According to HSE06 hybrid DFT, ordered Ba0.5Sr0.5I0.5Cl1.5 in R3m, rhombohedral has a cell volume per atom of 35.8 Å³/atom.
According to DFT (PBEsol), B2 MnPd in Pm-3m, cubic (+2% biaxial strain in the (110) plane) (remark: not the ground state) has a cell volume per atom of 14.8 Å³/atom. In the lab, unstrained MnPd (Pm-3m) shows a volume of 15.63 Å³/atom (diffraction).